- Al2B2N3As (Pmm2, #25), at 2 gigapascals: mBJ effective mass of electrons 0.49 m_0
- HgTe (P63/mmc, #194): DFT (PBE) volume 37.8 Å^3/atom; vs measured: HgTe (F-43m): volume 33.85 Å³/atom (diffraction)
- TaRh2CuAl8 (Cmmm, #65): MACE-MPA-0 (machine-learned potential) incompressibility 116 GPa
- Ga4Al2P3As3 (P-4m2, #115): DFT (PBE) effective mass of electrons 0.09 m_0
- MgSn2Zn3Se6 (P31m, #157): DFT (PBE) theoretical VBM–CBM gap 0.26 eV
- IrAg3 (Pmm2, #25): DFT (PBE) net magnetization 0.16 Bohr magnetons per atom
- TiNbGe2Si2 (C2): optB88-vdW volume 15.8 Å^3/atom
- Sn9Ge3O16 (C222, #21), at the lattice parameters of Sn9Pb3O16: DFT (r2SCAN) effective mass of electrons 0.36 m_0